DFT results

We ran PBE+D3(BJ) on wurtzite GaAs (P63mc) (+1.5% biaxial strain in the (0001) plane) (remark: without LO-TO splitting) and found that its maximum zone-center phonon frequency (no LO-TO splitting) is 255 cm-1. When GaAs (P63mc) is measured, the highest zone-centre phonon is 267 cm⁻¹ (nanostructure, Raman scattering at room temperature). When GaLi<sub>3</sub> (Fm-3m) is calculated with WC, the mean density of states in a window of roughly ±0.2 eV centred on E<sub>F</sub> is 0.393 states/eV per atom and the average Fermi velocity is 8.121 10⁵ m/s. When Mo2S3Se (P3m1) is calculated with HSE06@PBE, the calculated band-gap energy is 1.17 eV. As measured, Mo2S3Se (alloy, P63/mmc) has an optical gap of 1.79 eV (1 layer, photoluminescence). When 51R-SiC is calculated with Tersoff (force field), the mean atomic volume is 10.1 A^3/atom. Measurements on it find a volume of 10.34 Å³/atom (51-layer polytype, diffraction). When Ga<sub>8</sub>P<sub>3</sub>As<sub>5</sub> (P2) (uniaxial strain ∥ [100]: -1.5%) is calculated with HSE06@PBE, the calculated lowest direct bandgap is 1.748 eV. We ran PET-OMAD-S (machine-learned potential) on Al<sub>3</sub>In<sub>3</sub>Zr<sub>2</sub> (P-4m2) (remark: without LO-TO splitting) and found that its maximum zone-center phonon frequency (no LO-TO splitting) is 259 cm-1. When AlLuO<sub>3</sub> (P6<sub>3</sub>/mmc) is calculated with PBE+D3(BJ), the hole effective mass (harmonic mean over directions) is 1.203 m_e. When MgZnO2 (Cm) (+1% biaxial strain in the (100) plane) is calculated with r²SCAN, the cell parameter a is 21.13 Å, the b is 3.297 Å, the lattice parameter c is 5.669 Å, the density is 4.244 g/cc, the avg. NN distance r<sub>NN</sub> is 1.973 Å and the smallest first-neighbour distance of zinc is 1.971 Å. When Zn<sub>2</sub>HgS<sub>3</sub> (P3m1) is calculated with LDA (remark: doubtful: it includes the strain energy of another functional's geometry), the E<sub>f</sub> is -0.60 eV per atom. When SnO<sub>2</sub> (Fd-3m) is calculated with rigid-ion Morse (force field), the mean atomic volume is 29.0 A^3/atom. In experiments on SnO2 (P42/mnm), the volume is 11.91 Å³/atom (diffraction). When MnRhGe (P-62m) (-2% uniaxial strain along [1-100]) is calculated with PBEsol, the cell parameter a is 6.389 Å, the lattice parameter c is 3.596 Å, the density is 8.924 g/cc, the avg. NN distance r<sub>NN</sub> is 2.489 Å, the smallest first-neighbour distance of rhodium is 2.415 Å and the longest Rh–neighbour distance in the first coordination sphere is 2.448 Å. In experiments on unstrained MnRhGe (C22 type, P-62m), a = 6.55, c = 3.56 Å. When GaInS<sub>2</sub> (R3m) is calculated with PBE+D3(BJ) (remark: without LO-TO splitting), the maximum zone-center phonon frequency (no LO-TO splitting) is 323 cm-1. We ran PET-OMat-S (machine-learned potential) on Cr<sub>2</sub>MnO<sub>4</sub> (I4<sub>1</sub>md) ((100) in-plane biaxial strain of -1.5%) (remark: doubtful) and found that its total energy per atom referenced to zero strain is 4.161 meV/atom and its mean in-plane stress σ<sub>∥</sub> (positive = tensile) is -3.948 GPa. When GaAlN2 (P-6m2) is calculated with PBE, the hole effective mass (harmonic mean over directions) is 0.416 m_e. We ran PBE0@PBE on NbOI<sub>2</sub> (C2) and found that its calculated band-gap energy is 2.25 eV. Measurements on NbOI2 (C2) find an optical gap of 1.74 eV (nanostructure, 100 nm, optical absorption). We ran GW (G₀W₀@PBEsol) on ScYAl2O6 (P-3m1) and found that its calculated lowest direct bandgap is 6.189 eV. We ran SevenNet-0 (machine-learned potential) on Hg<sub>2</sub>MgS<sub>2</sub>Se (P3m1) and found that its stiffness matrix element C44 is 7.60 GPa. When ferroelectric orthorhombic ZrO<sub>2</sub> ((001) in-plane biaxial strain of -2%) is calculated with r2SCAN+rVV10, the electron effective mass is 1.16 m_e. We ran PBE+D3(BJ) on Al<sub>4</sub>Se<sub>3</sub>S (P3m1) and found that its E<sub>f</sub> is -0.71 eV per atom. When ZrSiC<sub>2</sub> (Cm) (-3% axial strain along [001] at fixed cross-section) is calculated with PBE, the avg. NN distance r<sub>NN</sub> is 1.978 Å, the smallest first-neighbour distance of silicon is 1.791 Å and the longest Si–neighbour distance in the first coordination sphere is 2.012 Å. When Hf<sub>2</sub>SrBaO<sub>6</sub> (I-42m) is calculated with PBE+U (remark: doubtful), the hole effective mass (harmonic mean over directions) is 2.286 m_e. We ran rev-vdW-DF2 on CdI2-type PtSe<sub>2</sub> ((0001) in-plane biaxial strain of -1.5%) and found that its wavenumber of the lowest-lying optical phonon at the Brillouin zone centre (negative if imaginary) is 167.2 cm-1. We ran PBE on In2GaAlAs4 (P3m1) and found that its mean atomic volume is 26.6 A^3/atom. When TiSi<sub>2</sub>O<sub>6</sub> (C222) (+1.5% [001]/[100] shear strain) is calculated with LDA, the total energy per atom referenced to zero strain is -0.205 meV/atom and the shear stress σ<sub>s</sub> is -0.150 GPa. We ran PBE+D3 on GaAgTe<sub>2</sub> (Ama2) and found that its mean atomic volume is 31.2 A^3/atom. As measured, GaAgTe2 (I-42d) has a volume of 29.51 Å³/atom (diffraction). We ran r²SCAN on Al<sub>4</sub>P<sub>3</sub>As (Amm2) (remark: without LO-TO splitting) and found that its maximum zone-center phonon frequency (no LO-TO splitting) is 432 cm-1. We ran r2SCAN+D3(BJ) on AlScN<sub>2</sub> (P4/mmm) and found that its calculated band-gap energy is 1.11 eV. When a sheet of TaPtS3Se is calculated with r²SCAN, the mean density of states in a window of roughly ±0.2 eV centred on E<sub>F</sub> is 0.608 states/eV per atom. We ran MS2 on AgW (Cmme) (remark: doubtful: it includes the strain energy of another functional's geometry) and found that its E<sub>f</sub> is 0.34 eV per atom. We ran PET-OMAD-S (machine-learned potential) on monoclinic AlGaO<sub>3</sub> (C2/m) (+3.6% [010]/[001] shear strain) and found that its total energy per atom referenced to zero strain is 2.302 meV/atom and its shear stress σ<sub>s</sub> is 2.086 GPa. When MoWN<sub>2</sub> (P3m1) ((10-10) in-plane biaxial strain of +1.5%) is calculated with PET-OMAD-S (machine-learned potential), the total energy per atom referenced to zero strain is 6.245 meV/atom and the mean in-plane stress σ<sub>∥</sub> (positive = tensile) is 6.318 GPa. We ran PBE on periclase (MgO) ((001) in-plane biaxial strain of +2.4%) (remark: without LO-TO splitting) and found that its maximum zone-center phonon frequency (no LO-TO splitting) is 427 cm-1. As measured, unstrained MgO (rocksalt, Fm-3m) has a highest zone-centre phonon of 401 cm⁻¹ (powder, IR absorption).